Au$_3$Bi$_2$PS$_6$ [P$\bar{3}$m1, no. 164]; DFT-PBE; ΔE$_f$: 0.08 eV atom⁻¹
NaV2O5 [Pmmn], at 12 GPa; DFT-PBE; largest atomic spin magnetic moment: 0.149 Bohr magnetons
gadolinium cuprate (Gd$_2$CuO$_4$) [I4/mmm, no. 139]; DFT (LDA); lattice parameter along the a axis: 3.819 Å; c-axis lattice parameter: 11.66 Å; theoretical density: 8.629 g/cc; mean NN distance: 2.100 Å [experiment: a = 3.89, c = 11.85 Å (tetragonal)]
ordered Al$_{0.25}$Ga$_{0.75}$P [P$\bar{4}$3m, no. 215]; LDA (VWN); electron effective mass m*: 0.31 m_e
O$_6$Sr$_2$TiZr [Amm2, no. 38]; PBE+rVV10L (remark: doubtful); electron effective mass m*: 1.63 m_e
ordered Ge$_{1.5}$Si$_{1.5}$N$_4$ [R$\bar{3}$m, no. 166], uniaxially strained by +3.6% along [1$\bar{1}$00]; DFT-PBEsol; V/N: 9.3 A^3/atom
ordered Hg$_{0.5}$Mg$_{0.5}$Se [P3m1, no. 156]; DFT-PBEsol; V/N: 27.5 A^3/atom
alpha-cadmium orthotellurate, +1.5% biaxial strain parallel to (010); DFT-PBEsol; V/N: 12.8 A^3/atom
Co$_6$Fe$_6$NiPt [P4mm, no. 99], uniaxially strained by +3% along [100]; EAM (force field); V/N: 11.5 A^3/atom
SnSb2S2Te2, sheet, +1% biaxial strain in its plane; rSCAN (remark: doubtful); electron affinity (EA): 4.97 eV
Cu$_2$InO$_4$Sc [P$\bar{3}$m1, no. 164]; DFT-PBE; V/N: 13.7 A^3/atom
GeMg$_4$O$_8$Si [P3m1, no. 156], +1.5% biaxial strain parallel to (0001); HSE06@PBE; theoretical minimum vertical band gap: 5.505 eV
Zr2CN [Fmmm]; DFT-PBE; density of states N(E) averaged over approximately E$_F$ ± 0.4 eV: 0.235 states/eV per atom
β-FeB [Pnma], spins ferromagnetic; DFT-r2SCAN; density of states N(E) averaged over approximately E$_F$ ± 0.2 eV: 0.568 states/eV per atom; spin polarization P close to the Fermi level: -42.81 %; largest atomic spin magnetic moment: 2.088 Bohr magnetons [experiment: FeB (Pnma): ordered moment = 1.1 μB (for Fe, 4 K, magnetisation)]
HfN$_6$Zr$_5$ [P$\bar{6}$m2, no. 187]; MACE-MPA-0 (machine-learned potential); V/N: 12.2 A^3/atom
Lu2HfSiO7 [Cm]; DFT-PBE (remark: doubtful); reciprocal of the direction-averaged inverse hole effective mass: 1.545 m_e